Computed values

| compound | space group | system | theory | volume [Å³/atom] | measured |
|---|---|---|---|---|---|
| β-molybdenum ditelluride | - | at 2 GPa | rev-vdW-DF2 | 24 | MoTe2 (P63/mmc) at ambient pressure: volume 24.96 Å³/atom (diffraction) |
| CrRhNi2 | F222 | +1.2% biaxial strain in the (001) plane | MACE-MPA-0 (machine-learned potential) | 12 | - |
| platinum monogermanide | P6_3/mmc | - | DFT (LDA) | 17 | PtGe (Pnma): volume 16.14 Å³/atom (diffraction) |
| ordered Ga0.375Al0.625As | Cm | under uniaxial strain of +0.75% in the [001] direction | GFN1-xTB (tight binding) | 23 | - |